Computed values

Within r2SCAN, BaPtTeO6 [P312] (remark: signs depend on the cell's orientation) is found to have an ionic contribution to the clamped EO tensor element r22 of 0.12 pm/V and an ionic contribution to the clamped EO tensor element r41 of -0.17 pm/V.
Within r2SCAN, Y3O2(SeO3)2Cl [Pnma] (at 300 K) is found to have a wavenumber below which vibrational modes carry 50% of the heat current of 53 cm^-1 and a wavenumber below which vibrational modes carry 90% of the heat current of 196 cm^-1.
Holes in AgSbF6 (silver hexafluoroantimonate) [Ia-3] was studied in r²SCAN with spin–orbit coupling (remark: The holes are so heavy that they may hop rather than move in bands, which the calculation assumes), where its Seebeck coefficient at 300 K and a carrier concentration of 1e+18 cm⁻³ equals 780 μV/K, its Seebeck coefficient at 300 K and a carrier concentration of 1e+19 cm⁻³ equals 582 μV/K, its Seebeck coefficient at 300 K and a carrier concentration of 1e+20 cm⁻³ equals 384 μV/K and its Seebeck coefficient at 300 K and a carrier concentration of 1e+21 cm⁻³ equals 191 μV/K.
Electrons in LaZr3F15 [R3m] was studied in r²SCAN with spin–orbit coupling (remark: The electrons are so heavy that they may hop rather than move in bands, which the calculation assumes), where its Seebeck coefficient at 300 K and a carrier concentration of 1e+18 cm⁻³ equals -790 μV/K, its Seebeck coefficient at 300 K and a carrier concentration of 1e+19 cm⁻³ equals -592 μV/K, its Seebeck coefficient at 300 K and a carrier concentration of 1e+20 cm⁻³ equals -393 μV/K and its Seebeck coefficient at 300 K and a carrier concentration of 1e+21 cm⁻³ equals -194 μV/K.
Within r2SCAN, Ag2GeS3 [Cmc21] is found to have a phonon frequency ω of the mode with the highest Raman intensity of 398 cm^-1, a strongest Raman peak area as % of total spectral area of 31, a Raman scattering efficiency of the most intense mode of 6300 ×10⁻⁹ per cm per sr, a combined scattering efficiency of all Raman-active modes of 20000 ×10⁻⁹ per cm per sr and an average electronic contribution to the dielectric constant of 7.19.
the potassium cadmium phosphide K4CdP2 [R-3m] (at 300 K) was studied in r²SCAN+rVV10, where its κ_lat (a axis) equals 1.6 W m⁻¹ K⁻¹, its κ_ph ∥ b equals 1.6 W m⁻¹ K⁻¹ and its lattice part of the thermal conductivity along c equals 1.4 W m⁻¹ K⁻¹.
the strontium magnesium bismuth antimonide Sr2MgBiSb [Cmc21] (at 300 K) was studied in r²SCAN+rVV10, where its wavenumber below which vibrational modes carry 50% of the heat current equals 32 cm^-1 and its wavenumber below which vibrational modes carry 90% of the heat current equals 81 cm^-1.
the calcium bismuth vanadium oxide CaBiVO5 [Pbca] was studied in r2SCAN, where its electronic contribution to the dielectric constant equals 4.14, its ionic permittivity equals 10.0, its refractive index equals 2.03, its refractive index anisotropy (Δn) equals 0.055, its R (below E_g) equals 0.116 and its electronic contribution to the polarizability equals 14.5 Å³ per formula unit.
Sr4OCl6 (strontium oxychloride) [P63mc] was studied in r²SCAN+rVV10, where its volume per atom equals 25 Å3/atom. As measured, it has a volume of 25.33 Å³/atom (293 K, diffraction).
Within r2SCAN, the barium thulium zinc oxide BaTm2ZnO5 [Pnma] (at 300 K) is found to have a lattice thermal conductivity along the a axis within a single 100 nm grain of 2.8 W m⁻¹ K⁻¹, a phonon thermal conductivity in the b direction inside one 100 nm grain of 3.8 W m⁻¹ K⁻¹ and a phonon thermal conductivity in the c direction inside one 100 nm grain of 2.7 W m⁻¹ K⁻¹.
Within r²SCAN with spin–orbit coupling, holes in Nb2P4O15 [P21] (remark: The holes are so heavy that they may hop rather than move in bands, which the calculation assumes) is found to have a Seebeck coefficient at 300 K and a carrier concentration of 1e+18 cm⁻³ of 748 μV/K, a Seebeck coefficient at 300 K and a carrier concentration of 1e+19 cm⁻³ of 550 μV/K, a Seebeck coefficient at 300 K and a carrier concentration of 1e+20 cm⁻³ of 351 μV/K and a Seebeck coefficient at 300 K and a carrier concentration of 1e+21 cm⁻³ of 146 μV/K.
Within HSE06 with spin–orbit coupling, the indium hafnium sulfide In2HfS3 [P21/m] is found to have an intrinsic carrier concentration at 300 K of 1.9e+18 cm⁻³, an intrinsic carrier concentration at 600 K of 1.4e+19 cm⁻³ and an intrinsic carrier concentration at 900 K of 3.5e+19 cm⁻³.
Ba4YCuW2O12 [P4/mmm] was studied in r2SCAN, where its heat of formation equals -2.9 eV/atom.
orthorhombic LaGaO3 [Pnma] was studied in HSE06, where its electronic contribution to the dielectric constant equals 4.37, its refractive index equals 2.09, its refractive index anisotropy (Δn) equals 0.033, its R (below E_g) equals 0.124 and its electronic contribution to the polarizability equals 7.46 Å³ per formula unit.
LaTaO4 (lanthanum tantalate) [C2/c] (at 300 K) was studied in r2SCAN, where its third-order anharmonic force in classically sampled thermal configurations as a percent of the harmonic force equals 14, its percentage contribution of four-phonon processes to the scattering of heat-carrying phonons equals 9 and its percent of lattice heat conduction due to interband phonon tunneling equals 11.
Within r²SCAN+U, the barium manganese niobium oxide Ba2MnNbO6 [I4/mmm] is found to have a root-mean-square displacement of Ba along one axis at 298 K of 0.075 Å, a root-mean-square displacement of Mn along one axis at 298 K of 0.065 Å, a root-mean-square displacement of Nb along one axis at 298 K of 0.056 Å and a root-mean-square displacement of O along one axis at 298 K of 0.082 Å.